DFT results

Formula; Symmetry; Case; Theory; Remark; Result; measured
Hf2SiGeO8; P2/m; -; GGA-PBEsol; without LO-TO splitting; maximum zone-center phonon frequency (no LO-TO splitting) 858 cm-1; -
MnSe; R-3m; -; WC+U; -; maximum site-projected spin moment 4.447 μB; -
Ir₃AuAlB₇ (iridium gold aluminum boride); Pm; -; rSCAN; -; D(E) averaged from about 0.4 eV below to about 0.4 eV above E_F 0.241 states/eV per atom; -
Li₂PbSi (lithium lead silicide); P6₃/mmc; -; MACE-MPA-0 (machine-learned potential); -; ΔE_f 0.14 eV per atom; -
CdSc₆B₂Sb; P4/mmm; uniaxially strained by +3.6% along [001]; GGA-PBEsol; -; "D(E) averaged from about 0.2 eV below to about 0.2 eV above E_F 0.666 states/eV per atom; ΔE vs. the undeformed cell 12.86 meV per atom; uniaxial tensile stress (negative in compression) 5.763 GPa"; -
ordered Ga₂Se₀.₅Te₂.₅; Cm; -; rVV10; doubtful; D(E) averaged from about 0.2 eV below to about 0.2 eV above E_F 0.316 states/eV per atom; -
PbF₄ (lead fluoride); I4/mmm; -; PET-OMat-S+D3(BJ) (machine-learned potential); -; mean atomic volume 15.4 Å³/atom; volume 14.48 Å³/atom (diffraction)
Ga5NP3As; Imm2; -; r²SCAN; -; mean atomic volume 18.6 Å³/atom; -
ordered Sc₀.₇₅Al₀.₂₅N; R3̄m; -; GGA-PBEsol; -; "mass density 4.317 g/cm3; average distance from each atom to its closest neighbor 2.176 Å; a 3.100 Å; c-axis lattice parameter 60.41 Å; average Al-site bond length (6 nearest neighbors) 2.114 Å"; -
GeSb₂O₆; P3̄1m; -; GGA-PBEsol; -; mean atomic volume 13.1 Å³/atom; -
SnSi₅C₃Ge₃; P3m1; -; GGA-PBE; -; "a 3.591 Å; c-axis lattice parameter 18.08 Å; mass density 4.220 g/cm3; average distance from each atom to its closest neighbor 2.087 Å"; -
B1 CrN; -; -; PBEsol+SOC; not the ground state; magnetic moment 0.93 μB/atom; -
cubic SrTiO3; Pm-3m; +1% uniaxial strain along [001]; GGA-PBE; -; mean atomic volume 12.3 Å³/atom; unstrained SrTiO3 (Pm-3m): volume 11.91 Å³/atom (diffraction)
BaBr₂ (barium bromide); Fm3̄m; cell parameters taken from BaCl₂; PET-MAD-S 1.6 (machine-learned potential); -; bulk modulus B 51 GPa; unstrained BaBr2 (Pnma): bulk modulus 38.6 GPa
Ge₁₃Si; R3m; +3% biaxial strain parallel to (101̄0); PBEsol0; -; computed band gap E_g 0.70 eV; -
Ba₄TiSn₃O₁₂ (barium titanium tin oxide); Im3̄m; -; GGA-PBE; -; "a 8.300 Å; mass density 6.653 g/cm3; average distance from each atom to its closest neighbor 2.227 Å"; -